rev-vdW-DF2 predicts that β-K2SO4-type Tl2SeO4 has an a-axis length of 7.976 angstrom, a lattice parameter b of 6.007 angstrom and a unit cell dimension c of 11.030 angstrom. When it is measured, a = 7.927, b = 6.086, c = 10.934 Å (291 K, diffraction, on the paper's own axes).

BEEF-vdW predicts that zircon-type YCrO4 has a net magnetic moment μ of 0.2 μB/atom.

r2SCAN+D3 predicts that Mg3(BO3)2 (Pnnm) has an E_f of -2.9 eV per atom.

r2SCANh predicts that tetragonal Pb2MnO4 (P-42_1c) has a calculated Eg (direct) of 2.57 eV.

G0W0@r2SCAN, plus r2SCAN's shift by spin-orbit coupling predicts that wurtzite ZnS (P63mc) (on the r2SCAN structure) has a calculated bandgap energy of 3.8 eV. Measurements on ZnS (P63mc) find a band gap of 3.91 eV (2H, 2 K, gap at Gamma).

r2SCANh gives clathrate-I Ba4Cu3Ge20 a V/N of 23 Å³/atom. When it is measured, the volume is 22.53 Å³/atom (diffraction).

RPBE predicts that tetragonal CsAuI3 perovskite (I4/mmm) has a V/N of 54 Å³/atom. As measured, it has a volume of 41.49 Å³/atom (297 K, diffraction).

PBE0 predicts that monoclinic KPb2Cl5 (P2_1/c) (remark: it relaxed far from the starting structure) has a second-order elastic constant C33 of 36.9 GPa, a second-order elastic constant C44 of 11.1 GPa and a second-order elastic constant C66 of 12.5 GPa.